Simulation summary

cubic sodium iodide (NaI) (Fm3̄m, #225)
functional: MS2
computed E_gap: 4.49 eV
experiment: band gap 5.9 eV (at an uncertain temperature)

monoclinic In₆Ga₂Se₅S₃ (Pm, #6), (001)-plane biaxial strain: -2.4%, cell clamped out of plane
functional: HSE06@PBE
computed E_gap: 1.65 eV

cubic barium metatitanate (Pm3̄m, #221), +2% axial strain in the [001] direction
functional: revPBE
computed E_gap: 1.82 eV
experiment: unstrained BaTiO3 (Pm-3m): band gap 3.41 eV (thermal gap from high-temperature equilibrium conductivity (above 600 C), conductivity minimum vs PO2)

BiTaP2Cl2 (P-6m2)
functional: LDA (VWN)
computed E_gap: 0.00 eV

Mg2ZnO3 (P-3m1), -1.2% uniaxial strain along [0001]
functional: GW (G0W0 from PBE)
computed E_gap: 4.79 eV

cubic Mg₄SnSiO₈ (F4̄3m, #216)
functional: HSE06@PBE
computed E_gap: 4.76 eV

monoclinic ZrWO₅ (Pm, #6)
functional: GLLB-SC
computed E_gap: 2.18 eV

monoclinic YInSc₈Ga₂N₁₂ (C2/m, #12)
functional: HSE03
computed E_gap: 1.30 eV

cubic silicon(IV) oxide (SiO₂) (Fd3̄m, #227)
functional: B3LYP
computed E_gap: 7.29 eV
experiment: SiO2 (phase not stated): band gap 9.0 eV (indirect)

hexagonal diamond elemental silicon
functional: GW (G0W0 from PBE)
computed E_gap: 0.94 eV
experiment: band gap 1.2 eV (4-layer polytype, optical transmission)

tetragonal SnCdO₂ (P4mm, #99), with the lattice vectors of SnGeO₂
functional: mBJ
computed E_gap: 0.73 eV

thortveitite-type cadmium pyrovanadate, (001)-plane biaxial strain: -3.6%, cell clamped out of plane
functional: GGA-PBE
computed E_gap: 2.30 eV

InGaSe₂, 2D sheet
functional: HSE06@PBE
computed E_gap: 2.23 eV

orthorhombic In₂Al₂N₃P (Pmm2, #25), +1.5% axial strain in the [100] direction
functional: PBE+D4
computed E_gap: 0.00 eV

Pb2HfTiO6 (I4/m)
functional: GGA-PBE
computed E_gap: 2.25 eV

trigonal InGa₂Al₃N₆ (P3m1, #156), (101̄0)-plane biaxial strain: -2.4%, cell clamped out of plane
functional: PBE0
computed E_gap: 3.29 eV